DFT results

Formula, Symmetry, Case, Method, Remark, Theoretical lowest direct band-gap energy E_dir [eV], experiment
Cs2KRbCa4Sb4, I4mm, -, AK13, -, 2.845, -
Sn2BO3Br, P321, at the lattice parameters of Pb2BO3Br, TPSS, -, 3.004, -
LaSeF, R-3m, -, LC-ωPBE, -, 8.428, LaSeF (P4/nmm): band gap 2.2 eV
diphosphorus trisulfide (P2S3), P21/c, -, HSE06+D3(BJ), -, 3.245, -
Ca2SeH2, I4/mmm, -, DFT (LDA), -, 2.159, -
PbSi5, C2/m, "(001) plane strained biaxially by +2.4%, remaining dimensions unchanged", DFT (LDA), doubtful: the gap is so narrow that the bands may be crossed or inverted, 0.021, -
CdN6, C2, "+2.4% uniaxial deformation along [100], cell otherwise fixed", DD-r²SCANH, -, 4.959, -
Au2HgCl3I, P1, -, DD-r²SCANH, -, 3.093, -